Calculated properties

Os$_{2}$FeCaC$_{4}$ [Cmcm] | DFT (PBE) | average volume per atom 10 Å3/atom
K2NaBiF6 [P4/mmm] | DFT (PBEsol) | average volume per atom 19 Å3/atom
L12 Fe3Pt [Pm-3m] | DFT (PBE) | DOS near E$_{F}$ (about ±0.2 eV) 1.101 states/eV per atom | spin polarization near the Fermi level -68.91 % | maximum site-projected spin moment 2.847 μB [lab value: ordered moment = 2.7 μB (for Fe)]
MnFe4Pd2Ni3 [P4mm], +2.25% uniaxial strain along [100] | DFT (PBE) | average volume per atom 13 Å3/atom
NbNaCl$_{6}$, two-dimensional (2D) nanosheet | DFT (PBE) | effective mass of electrons 1.90 mₑ
NbTaS$_{5}$ [Pmm2] | DFT (PBEsol) | density ρ 3.847 g/cm3 | mean nearest-neighbour (NN) spacing 2.254 Å | unit cell dimension a 4.566 Å | unit-cell edge length b 14.53 Å | c 5.650 Å | S-site bond distance averaged over the first neighbor shell 2.476 Å
Bi$_{2}$AgS$_{3}$Br [P2$_{1}$/m], uniaxial [100] strain of +1.2% | MS2 | effective mass of electrons 0.29 mₑ
zinc-blende MgSe | PBE+D4 | average volume per atom 27 Å3/atom
SnSiO$_{4}$ [P2$_{1}$] | DFT (PBEsol) | average volume per atom 15 Å3/atom
SnMgO2 [Cm] | PBE+D3(BJ) | theoretical minimum direct band gap 2.394 eV
Cu2ScAlO4 [C2/m], +1% uniaxial strain along [010] | DFT (PBEsol) | average volume per atom 11 Å3/atom
Tl$_{6}$Sb$_{5}$Bi [P-4m2] | DFT (r2SCAN) | formation energy per atom 0.1 eV per atom
PbSeO$_{3}$, two-dimensional (2D) nanosheet, -1.5% in-plane biaxial strain | WC | hole effective mass (harmonic mean over directions) 2.336 mₑ
Mo$_{3}$ZrN$_{4}$ [P-3m1], P = 9 GPa | DFT (PBEsol) | DOS near E$_{F}$ (about ±0.2 eV) 0.365 states/eV per atom
Pt2Mo-type VNi2 [Immm] | PET-OMAD-S (machine-learned potential) | average volume per atom 11 Å3/atom [lab value: volume = 11.57 Å³/atom (diffraction)]
Al5GaN6 [P31m], -3% uniaxial strain along [0001] | DFT (PBEsol) | theoretical minimum direct band gap 3.649 eV
Al5BN6 [R3] | r2SCAN+rVV10 | average volume per atom 10 Å3/atom
ZrHfSe$_{4}$ [Pc], -2% (010) biaxial strain | HSE06@PBE | theoretical minimum direct band gap 1.761 eV
WVSe$_{2}$Te$_{2}$ [P3m1] | rev-vdW-DF2 | density ρ 7.866 g/cm3 | mean nearest-neighbour (NN) spacing 2.587 Å | unit cell dimension a 3.432 Å | c 13.41 Å | ⟨d⟩ from the V site to its 6 NNs 2.594 Å
Pb2GeSe3 [P-3m1], P-3m1 order with 33% unlike pairs | DFT (PBE) | average volume per atom 27 Å3/atom
delta-Ni2Al3 [P-3m1] | DFT (PBE) | DOS near E$_{F}$ (about ±0.2 eV) 0.269 states/eV per atom
tetragonal ordered Ba₀.₅Ca₀.₅WO₄ [I4̄, tetragonal] | DFT (PBEsol) | formation energy per atom -2.7 eV per atom
ZrGeO4 [I41/a], +2.25% uniaxial strain along [001], other dimensions held | DFT (PBEsol) | effective mass of electrons 0.82 mₑ
Sn$_{2}$CdAs$_{2}$ [R-3m] | PET-MAD-S 1.6 (machine-learned potential) (remark: without LO-TO splitting) | highest optical phonon frequency at Γ 179 cm^-1
SnNbSe$_{4}$, two-dimensional (2D) nanosheet, in the NbSnS$_{4}$ lattice | DFT (PBEsol) | vacuum work function 5.2 eV
Cd3HgTe4 [P-43m], at 2 GPa | Stillinger-Weber (force field) | average volume per atom 32 Å3/atom
MnRbTe$_{2}$ [I-4m2], ε$_{biax}$ = +3% in the (100) plane, all other strains zero | DFT (PBE) | DOS near E$_{F}$ (about ±0.2 eV) 0.454 states/eV per atom | ⟨v$_{F}$⟩ 3.472 10⁵ m/s | spin polarization near the Fermi level 99.99 % | maximum site-projected spin moment 3.807 μB | E$_{strain}$ 7.688 meV/atom | mean in-plane stress (negative in compression) 1.289 GPa
MnBiO$_{3}$ [R3] | DFT (PBE) (remark: not the ground state; doubtful: the cells may differ in a second way, such as a distortion that only some of them made, so their differences needn't come from the stated change) | magnetic moment per atom 0.2 μB per atom [lab value: MnBiO3 (phase not stated): saturation moment per atom = 0.72 μB (polycrystal, bulk)]
ZrBaO$_{3}$ [Pm-3m], in the BaMoO$_{3}$ lattice | CHGNet 0.3.0 (machine-learned potential) | polycrystalline longitudinal elastic wave velocity v$_{l}$ 7.187 km/s | S-wave velocity of the polycrystalline material 3.556 km/s | Debye temperature from elastic wave velocities 489.1 K [lab value: unstrained ZrBaO3 (Pm-3m): Debye temperature = 544 K (from elastic constants, ultrasonic pulse echo)]
Nb3Si4C5Ge2 [Cm] | MACE-MPA-0 (machine-learned potential) | K$_{0}$ 126 GPa
LiSbSe$_{2}$ [I4$_{1}$/amd], -1.5% (100) biaxial strain | DFT (r2SCAN) | E$_{strain}$ 4.063 meV/atom | mean in-plane stress (negative in compression) -1.960 GPa
Zn$_{3}$Hg$_{2}$S$_{4}$Se [R3m] | PET-OMAD-S (machine-learned potential) | K$_{0}$ 65 GPa